HSE06 predicts that CsAu<sub>3</sub>Se<sub>2</sub> (No. 164) has a calculated minimum direct band gap of 2.65 eV.
HSE06 gives HF (No. 36) a calculated minimum direct band gap of 10.57 eV.
HSE06 predicts that β-SrCN<sub>2</sub> has a calculated minimum direct band gap of 5.42 eV.
HSE06 predicts that Mg5SnSb2 (R-3m) has a calculated minimum direct band gap of 1.41 eV.
HSE06 gives KSbO<sub>2</sub> (No. 15) a calculated minimum direct band gap of 3.06 eV, a ρ<sub>calc</sub> of 4.10 g/cm^3 and an energy relative to the most stable decomposition products of -34 meV atom⁻¹.
r2SCAN gives Nb2Co2GaSb (P-4m2) a calculated minimum direct band gap of 0.57 eV.
HSE06 predicts that LiGaCl<sub>4</sub> (No. 14) has a calculated minimum direct band gap of 6.00 eV.
HSE06 gives SrClF (No. 189) a calculated minimum direct band gap of 7.30 eV.
HSE06 predicts that BaY<sub>2</sub>Si<sub>2</sub>O<sub>7</sub>F<sub>2</sub> (No. 2) has a calculated minimum direct band gap of 7.00 eV.
HSE06 gives LiTl<sub>2</sub>VO<sub>4</sub> (No. 36) a calculated minimum direct band gap of 4.31 eV and a calculated E<sub>gap</sub> with SO coupling of 3.98 eV.
HSE06 predicts that CrSBr (Pmmn) has a calculated minimum direct band gap of 1.87 eV. In experiments on it, the band gap is 1.54 eV (FeOCl-type layered, scanning tunnelling spectroscopy).
r2SCAN predicts that NaInS2 (R-3m) has a calculated minimum direct band gap of 2.50 eV.